DFT results

When Lu2Ge3O9 [P213] is calculated with r²SCANh, the theoretical electronic band gap is 5.6 eV.

When SbPO4 [P21/m] is calculated with HSE, the theoretical electronic band gap is 5.5 eV.

We ran HSE on palladium(II) fluoride [No. 205] and found that its theoretical electronic band gap is 3.0 eV.

We ran r²SCAN on cubic KTO and found that its theoretical electronic band gap is 2.6 eV. In experiments on it, the band gap is 3.6 eV (n-type).

We ran HSE on NaAgGaAlO₄ [No. 7] and found that its theoretical electronic band gap is 2.8 eV.

We ran HSE on Ba₁₆InGa₇Nb₈O₄₈ [No. 225] and found that its theoretical electronic band gap is 4.8 eV.

When LiIn₃AlGeSb₃ [No. 8] is calculated with r²SCAN, the theoretical electronic band gap is 0.4 eV.

We ran rev-vdW-DF2 on Hf2ReH [Immm] and found that its theoretical electronic band gap is 0.0 eV.

We ran r²SCANh on Bi2Ti2O7 [Ima2] and found that its theoretical electronic band gap is 3.7 eV. Experiment gives Bi2Ti2O7 (pyrochlore, Fd-3m) a band gap of 2.8 eV (approximate).

When germanium monoselenide [No. 26] is calculated with HSE, the theoretical electronic band gap is 0.5 eV. In experiments on GeSe (Pnma), the band gap is 1.2 eV (optical).

When Ba3CeSe7 [Imm2] is calculated with HSE, the theoretical electronic band gap is 1.8 eV.

When 6H-silicon carbide [No. 186] is calculated with DD-RSH-CAM, the theoretical electronic band gap is 3.1 eV. Experiment gives it a band gap of 3.0 eV (6H, 300 K).